CaPbBi4Nb4O18 (Cm) | HSE06 | computed minimum direct band gap 4.04 eV | computed E_g^SOC 3.27 eV | theoretical density 7.45 g cm⁻³ | signed distance to the hull of all other phases (positive above) -2 meV/atom
PrCd3P3 (P6_3/mmc) | HSE06 (remark: 4f levels left out) | computed minimum direct band gap 1.45 eV
NiGaCrO4 (P4_122) | HSE06 | computed minimum direct band gap 4.55 eV | computed E_g^SOC 4.46 eV
CaTi2SnO6 (Pmc2_1) | r2SCAN | computed minimum direct band gap 1.88 eV
CdC2N4H8S2Br2 (Pnma) | HSE06 | computed minimum direct band gap 4.34 eV
PbHgO2 (R-3m) | HSE06 | computed minimum direct band gap 2.71 eV
InAl3As4 (P-43m) | HSE06 | computed minimum direct band gap 2.18 eV | theoretical density 4.26 g cm⁻³ | signed distance to the hull of all other phases (positive above) 12 meV/atom
NaAg4F5 (I4/m) | r2SCAN | computed minimum direct band gap 0.76 eV
ZnInPS (R3m) | HSE06 | computed minimum direct band gap 1.68 eV | computed E_g^SOC 1.63 eV | theoretical density 4.37 g cm⁻³ | signed distance to the hull of all other phases (positive above) 64 meV/atom
CaGeO3 wollastonite (P-1) | HSE06 | computed minimum direct band gap 5.55 eV | computed E_g^SOC 5.42 eV
Y6TeO12 (R-3) | HSE06 | computed minimum direct band gap 4.91 eV
Be2PbSiP4 (I-4) | r2SCAN | computed minimum direct band gap 0.95 eV
Sr3SbBO3 (P6_3/mmc) | HSE06 | computed minimum direct band gap 3.04 eV
Y7Cu3Te12 (P1) | HSE06 | computed minimum direct band gap 1.77 eV
Ag8Nb(BC4N4)7(CN)4 (R3) | HSE06 | computed minimum direct band gap 2.93 eV
Ca6MnO7(OH) (I4mm) | r2SCAN | computed minimum direct band gap 2.08 eV
HfTeO5 (C2/c) | HSE06 | computed minimum direct band gap 4.07 eV | computed E_g^SOC 3.90 eV
PbGaO(BO3) (Pnma) | HSE06 | computed minimum direct band gap 4.45 eV | computed E_g^SOC 4.16 eV
YBrF2 (R-3m) | HSE06 | computed minimum direct band gap 6.20 eV
Ruddlesden–Popper KLaTiO4 | HSE06 | computed minimum direct band gap 4.25 eV | computed E_g^SOC 4.12 eV; vs observed: band gap = 4.09 eV (powder)
LuBiO4 (P4/nbm) | B3LYP | computed minimum direct band gap 2.43 eV | theoretical density 9.51 g cm⁻³ | signed distance to the hull of all other phases (positive above) 58 meV/atom
skutterudite Co2Ge3S3 | HSE06 | computed minimum direct band gap 1.40 eV | computed E_g^SOC 1.19 eV
samarium(III) bromide (Cmcm), spin-unpolarized | r2SCAN+rVV10 (remark: 4f levels left out) | computed minimum direct band gap 3.23 eV
wurtz-stannite Cu2CdSiSe4 | HSE06 | computed minimum direct band gap 1.57 eV
CaZrGeO5 (P-1) | HSE06 | computed minimum direct band gap 5.69 eV | theoretical density 4.42 g cm⁻³ | signed distance to the hull of all other phases (positive above) 5 meV/atom
Cd3Ga2Te6 (C2) | HSE06 | computed minimum direct band gap 1.54 eV | computed E_g^SOC 1.25 eV
CuIn3Sb2Te2 (Cm) | HSE06 | computed minimum direct band gap 0.51 eV
Ge4TeSe3 (Pmn2_1) | HSE06 | computed minimum direct band gap 0.98 eV | computed E_g^SOC 0.81 eV
Ag2MgSnTe4 (I-4) | HSE06 | computed minimum direct band gap 1.09 eV | computed E_g^SOC 0.86 eV
fergusonite lutetium niobate | HSE06 | computed minimum direct band gap 5.32 eV
Ba4Fe4O11 (P1) | HSE06 | computed minimum direct band gap 1.89 eV
BaZn2(AsO4)2 (P2_1/c) | HSE06 | computed minimum direct band gap 4.95 eV